First-principles data

According to MACE-MPA-0 (machine-learned potential), ordered Y₂Si₀.₅Ge₀.₅S (I-4m2, no. 119) has a formation energy from the elements of -1.5 eV per atom.
According to rVV10, MgPb2I6 (C2/m) (remark: without LO-TO splitting) has a highest-frequency Γ mode without LO–TO splitting of 189 cm-1.
According to DFT (PBEsol), a neutral vacant Ag site in Ag1 Cu2 (Fd-3m, no. 227) (24-atom host supercell, Ag-rich regime) has a formation energy E_f of 1.6 eV.
At the hybrid DFT (HSE06) level, AlB2-type WB2 (P6/mmm) shows a density of states N(E) averaged over approximately EF ± 0.4 eV of 0.390 states/eV per atom.
According to DFT (r2SCAN), Hg substituting for In (site 2 of 3) in In2S3 (I41/amd) (1 in 16) has a substitutional energy of 2.4 eV.
At the DFT (PBEsol) level, the (010) Nb1 Ta2 W3 surface (Cmmm, no. 65) (thickness t = 20.4 Å) shows a vacuum work function of 4.8 eV.
At the vdW-DF3-opt2 level, the (100) surface of VCoNi2Si5 (Imm2) (7.6 Å film) shows a vacuum work function of 4.9 eV.
At the hybrid DFT (HSE06) level, Sn substituting for P in MgGeP2 (I-42d) (1 in 16) (remark: doubtful: it includes the strain energy of another functional's geometry) shows a substitutional energy of 2.1 eV.
At the DFT (r2SCAN) level, Cu2 Mg1 Se2 (R-3m, no. 166) shows an electron effective mass m* of 0.09 m_0.
At the DFT (r2SCAN) level, a neutral native Ba interstitial in Ba1 Ga1 Pd2 (Pmmn, no. 59) (32-atom supercell) shows a density of states N(E) averaged over approximately EF ± 0.4 eV of 0.366 states/eV per atom.
According to hybrid DFT (HSE06), manganese ditelluride (P-3m1, no. 164) (remark: doubtful: it includes the strain energy of another functional's geometry) has a formation energy from the elements of -0.3 eV per atom. As measured, MnTe2 (Pa-3) has a formation enthalpy of -124.7 kJ/mol (powder, 298 K, EMF with liquid electrolyte).
According to hybrid DFT (HSE06), Au1 Cu1 Pd6 Sn4 (P-3m1, no. 164) (remark: doubtful: it includes the strain energy of another functional's geometry) has a formation energy from the elements of -0.6 eV per atom.
At the rVV10 level, a neutral Cd-on-Sn antisite (site 2 of 2) in ordered Mg₀.₅Cd₁.₅SnO₃ (Pm, no. 6) (relative to the pure elements, supercell of 24 atoms) (remark: doubtful: it relaxed to a cell whose proportions differ from the given one's by over 8%) shows a formation energy E_f of 1.3 eV.
At the hybrid DFT (HSE06) level, the (11-20) surface of MgLa2HfO6 (R-3) (5.7 Å film) shows a computed band gap of 4.9 eV.
According to r2SCAN+D3(BJ)-ATM+SOC, Cu1 Sc1 Se1 Sr1 Te2 (Cmcm, no. 63) has a formation energy from the elements of -1.4 eV per atom.
At the DFT (r2SCAN) level, the (110) Mo4 Pt1 Ta5 surface (P4/mmm, no. 123) (thickness t = 9.1 Å) (remark: doubtful) shows a density of states N(E) averaged over approximately EF ± 0.2 eV of 0.664 states/eV per atom.